1. GaS, isolated sheet: PBEsol theoretical band-gap energy 2.33 eV
2. gamma-CdH<sub>2</sub>O<sub>2</sub>, -1% uniaxial deformation along [100]: HSE06@PBE theoretical band-gap energy 3.24 eV [observed: CdH2O2 (P-3m1): band gap = 4.45 eV (nanostructure, 40 nm, optical absorption)]
3. Mg10GeBi (C2), at 4.5 GPa: PBE theoretical band-gap energy 0.00 eV
4. normal spinel Mg<sub>2</sub>O<sub>4</sub>Sn (Fd-3m): WC theoretical band-gap energy 1.95 eV
5. BGaP<sub>2</sub> (P-4m2): PBEsol theoretical band-gap energy 0.23 eV
6. 33R-CSi (R3m): HSE06 theoretical band-gap energy 2.92 eV [observed: band gap = 3.0 eV (33R, 4.2 K)]
7. O<sub>6</sub>Si<sub>2</sub>Ti (C222), ε<sub>biax</sub> = +0.75% in the (001) plane: PBE theoretical band-gap energy 4.07 eV
8. Br<sub>2</sub>Cd, isolated sheet: revPBE+D3(BJ) theoretical band-gap energy 3.42 eV
9. Ba2ZrRuO6 (P4/mmm): r2SCAN theoretical band-gap energy 0.00 eV
10. Pt<sub>3</sub>SSe<sub>4</sub>Te (Cm): PBE theoretical band-gap energy 0.00 eV
11. hexagonal antiperovskite Ba<sub>3</sub>NNa, strained +3% in shear between [0001] and [1-100]: r2SCAN theoretical band-gap energy 0.00 eV [observed: unstrained Ba3NNa (P63/mmc): band gap = 0 eV (metallic, no gap)]
12. ordered MoS<sub>0.5</sub>Se<sub>1.5</sub> (P3m1): HSE06@PBE theoretical band-gap energy 1.11 eV
13. TaSe2, sheet, +0.75% uniaxial strain along a shortest lattice vector: PBE theoretical band-gap energy 0.00 eV
14. As<sub>2</sub>CoFe (Pmn2<sub>1</sub>), under biaxial strain of +2.4% in the (001) plane, other dimensions fixed: PBEsol theoretical band-gap energy 0.00 eV
15. ordered Ga<sub>0.75</sub>Al<sub>0.25</sub>P (Pmm2): PBE0@PBE theoretical band-gap energy 2.89 eV
16. KLaTi2O6 (I-42m), +0.8% biaxial strain in the (001) plane: LDA theoretical band-gap energy 1.71 eV
17. HfSnS4 (C2/m), -3.6% uniaxial strain along [001]: LDA theoretical band-gap energy 0.00 eV
18. GeSiO4 (Cmmm), +1.5% uniaxial strain along [100], other dimensions held: GW (G0W0@PBE) theoretical band-gap energy 5.34 eV
19. ordered Mg<sub>0.5</sub>Zn<sub>0.5</sub>O (Cm): PBE theoretical band-gap energy 1.88 eV [observed: Mg0.5Zn0.5O (alloy): band gap = 4.5 eV (film)]
20. Pb<sub>2</sub>S<sub>6</sub>ScTa (Fm-3m): PBE (remark: doubtful: the gap is so narrow that the bands may be crossed or inverted) theoretical band-gap energy 0.08 eV
21. AlB<sub>3</sub>P<sub>4</sub> (P-43m), +0.5% uniaxial deformation along [111]: GFN1-xTB (tight binding) theoretical band-gap energy 0.49 eV
22. Tc2Al (I4/mmm): PBE theoretical band-gap energy 0.00 eV
23. GeNb<sub>3</sub> (Pm-3m): LDA theoretical band-gap energy 0.00 eV [observed: GeNb3 (Pm-3n): band gap = 0 eV (a metal, no gap)]
24. AsIn<sub>8</sub>N<sub>7</sub> (Cm), ε<sub>biax</sub> = +2% in the (100) plane: AM05 theoretical band-gap energy 0.00 eV
25. GeMg<sub>2</sub>O<sub>4</sub> (P-3m1): HSE06@PBE theoretical band-gap energy 5.41 eV [observed: GeMg2O4 (spinel, Fd-3m): optical gap = 5.1 eV (film, spectroscopic ellipsometry)]
26. NbO<sub>5</sub>W (Amm2): PBE theoretical band-gap energy 0.00 eV
27. Ga3InO6 (R3): PBE theoretical band-gap energy 1.83 eV [observed: (In0.25Ga0.75)2O3 (alloy): band gap = 4.55 eV (film)]
28. CrO<sub>4</sub>Ta (Cmmm), ε<sub>biax</sub> = -3% in the (001) plane: HSE06 (remark: doubtful: the step to a band edge, which was taken from another method's bands, may not hold here) theoretical band-gap energy 2.34 eV [observed: unstrained CrO4Ta (alloy, P42/mnm): band gap = 2.82 eV (UV-vis diffuse reflectance)]
29. CrFeRh2 (I4/mmm): rVV10 (remark: doubtful) theoretical band-gap energy 0.00 eV
30. LiB (P63/mmc), +6.75% shear strain between [0001] and [1-100]: RPBE theoretical band-gap energy 0.00 eV
31. delta′-NNb, under uniaxial strain of +3% in the [0001] direction, other dimensions fixed: PBEsol theoretical band-gap energy 0.00 eV [observed: unstrained NNb (phase not stated): band gap = 0 eV (a metal, no gap)]
32. Au<sub>2</sub>InPdSn<sub>4</sub> (P2/m), ε<sub>biax</sub> = -0.75% in the (001) plane: WC theoretical band-gap energy 0.00 eV